First-principles data

HSE06 run on orthorhombic NaCaSb (space group Pnma, No. 62) finished: computed minimum direct band gap = 1.84 eV
HSE06 run on orthorhombic Rb2PdI5 (space group Cmmm, No. 65) finished: computed minimum direct band gap = 0.68 eV
r2SCAN+rVV10 run on wurtz-kesterite Ag2FeSiS4 finished: computed minimum direct band gap = 0.90 eV
r2SCAN+rVV10 run on tetragonal RbClO4 (space group I-4, No. 82) finished: computed minimum direct band gap = 6.78 eV
HSE06 run on trigonal Lu2H2TeSe (space group P3m1, No. 156) finished: computed minimum direct band gap = 2.24 eV
HSE06 run on orthorhombic CmBO3 (space group Cmc2_1, No. 36) finished: computed minimum direct band gap = 4.63 eV
r2SCAN run on orthorhombic Mn4As2S (space group Pmmn, No. 59) finished: computed minimum direct band gap = 0.74 eV
HSE06 run on Li2HgSc2Te5 (space group R3m) finished: computed minimum direct band gap = 1.58 eV
r2SCAN+D4 run on trigonal NO2 (space group P3_1, No. 144) finished: computed minimum direct band gap = 2.22 eV
HSE06 run on CsTlSn2Po6 (space group P1) finished: computed minimum direct band gap = 0.83 eV
r2SCAN+U run on monoclinic NaNi(SO4)F (space group C2/c, No. 15) finished: computed minimum direct band gap = 4.54 eV
HSE06 run on Ag3VO4 (space group C2/c) finished: computed minimum direct band gap = 2.46 eV
PBE run on CsMg4Sb3 (space group P4/mmm), no spin finished: computed minimum direct band gap = 1.05 eV
r2SCANh run on orthorhombic LaScO3 (space group Pnma, No. 62) finished: computed minimum direct band gap = 5.52 eV, crystallographic density Dx = 5.81 g/cm^3, E_hull (compound itself excluded from the hull) = -65 meV/atom; vs expt.: band gap 6.0 eV (onset of optical conductivity), density 5.786 g/cm³ (perovskite, from unit-cell volume)
r2SCANh run on trigonal NaLiGeF6 (space group P321, No. 150) finished: computed minimum direct band gap = 8.65 eV, crystallographic density Dx = 3.43 g/cm^3, E_hull (compound itself excluded from the hull) = 3 meV/atom
r2SCAN run on cubic Ba2AlUO6 (space group Fm-3m, No. 225) finished: computed minimum direct band gap = 2.08 eV
PBE0 run on SrSnN2 (space group I-42d) finished: computed minimum direct band gap = 2.92 eV, crystallographic density Dx = 5.74 g/cm^3
r2SCAN0 run on monoclinic AlBO3 (space group P2_1/c, No. 14) finished: computed minimum direct band gap = 9.90 eV, crystallographic density Dx = 3.77 g/cm^3, E_hull (compound itself excluded from the hull) = 35 meV/atom
r2SCAN+rVV10 run on double perovskite Cs2NaBiF6 finished: computed minimum direct band gap = 5.79 eV
HSE06 run on monoclinic BPO4 (space group Cc, No. 9) finished: computed minimum direct band gap = 9.22 eV
HSE06 run on rhombohedral LuAlO3 (space group R-3c, No. 167) finished: computed minimum direct band gap = 7.05 eV
r2SCAN+rVV10 run on alpha-NaAlO2 finished: computed minimum direct band gap = 5.93 eV
HSE06 run on monoclinic La2SnTe3 (space group P2_1/m, No. 11) finished: computed minimum direct band gap = 0.18 eV
r2SCAN+rVV10 run on rhombohedral HoLuS3 (space group R32, No. 155) (remark: 4f levels left out) finished: computed minimum direct band gap = 2.24 eV
r2SCANh run on KAc3SnS7 (space group P63) finished: computed minimum direct band gap = 3.39 eV, computed Eg (with SOC) = 3.22 eV, crystallographic density Dx = 5.55 g/cm^3, E_hull (compound itself excluded from the hull) = 53 meV/atom
HSE06 run on tetragonal KClF2 (space group P4/mmm, No. 123) finished: computed minimum direct band gap = 4.33 eV
r2SCANh run on periclase (MgO) finished: computed minimum direct band gap = 6.64 eV, crystallographic density Dx = 3.63 g/cm^3; vs expt.: band gap 7.8 eV (rock-salt, approximate), density 3.6 g/cm³ (periclase, 298 K)
r2SCAN+U run on CdI2-type CoO2 finished: computed minimum direct band gap = 1.78 eV
HSE06 run on orthorhombic Ca2Ge finished: computed minimum direct band gap = 0.75 eV, crystallographic density Dx = 3.00 g/cm^3, E_hull (compound itself excluded from the hull) = -66 meV/atom
HSE06+D3 run on orthorhombic NaCrBr3 (space group Pnma, No. 62) finished: computed minimum direct band gap = 2.08 eV, crystallographic density Dx = 4.30 g/cm^3
r2SCAN+U+rVV10 run on orthorhombic MnWBr5 (space group C222_1, No. 20) finished: computed minimum direct band gap = 3.30 eV
r2SCAN run on orthorhombic Ba2AcNbO6 (space group Imm2, No. 44) finished: computed minimum direct band gap = 3.57 eV